[PBEsol] InN(10-10), d_slab = 12.3 Å: calculated band gap = 0.19 eV [expt.: bulk InN (P63mc): band gap 0.7 eV (photoluminescence)]
[r²SCAN] Hf3Se2S3Te, two-dimensional (2D) nanosheet: calculated band gap = 1.06 eV
[PBEsol] ordered PbSnSTe0.75Se0.25 (space group R3m): calculated band gap = 0.00 eV
[PBE] LaCu2Ge2(100) (space group I4/mmm), d_slab = 6.4 Å: calculated band gap = 0.00 eV
[HSE06] TiGeO4 (space group Cmmm): calculated band gap = 2.76 eV
[LDA] BiVN2F2(010) (space group Cmmm), d_slab = 11.3 Å: calculated band gap = 0.00 eV
[PBE] chalcopyrite AgGaS2 (space group I-42d), (110) surface, 8.2 Å film: calculated band gap = 1.58 eV [expt.: bulk AgGaS2 (chalcopyrite, I-42d): band gap 2.7 eV (298 K)]
[optB88-vdW] orthorhombic Ag3Sn(001), d_slab = 5.3 Å: calculated band gap = 0.00 eV [expt.: bulk Ag3Sn (Pmmn): band gap 0 eV (a metal, no gap)]
[PBEsol] WMo3N2 (space group Imm2), (100) surface, 6.3 Å film: calculated band gap = 0.00 eV
[HSE06@PBE] 2H-SiC (space group P63mc), (10-10) surface, 10.7 Å film, hydrogen-capped: calculated band gap = 3.72 eV [expt.: bulk SiC (2H, P63mc): band gap 3.3 eV (298 K, indirect, approximate)]
[r2SCAN+D4] CdTe(110), d_slab = 13.9 Å: calculated band gap = 1.73 eV [expt.: bulk CdTe (F-43m): band gap 1.5 eV (bulk)]
[PBE] RhCo(10-11) (space group R-3m), d_slab = 4.5 Å: calculated band gap = 0.00 eV
[LDA] rucklidgeite (PbBi2Te4) (space group R-3m): calculated band gap = 0.40 eV [expt.: band gap 0.23 eV (an indirect gap, at 17 K, by angle-resolved photoemission, on a single crystal)]
[r2SCAN+rVV10] ferroelectric LiNbO3(11-20), d_slab = 7.7 Å: calculated band gap = 3.31 eV [expt.: bulk LiNbO3 (R3c): optical gap 3.7 eV (single crystal)]
[r²SCAN] In6PN5(10-10) (space group P31m), d_slab = 5.5 Å: calculated band gap = 0.90 eV
[LDA (VWN)] B2 LuAu (space group Pm-3m): calculated band gap = 0.00 eV [expt.: band gap 0 eV (CsCl type, a metal, no gap)]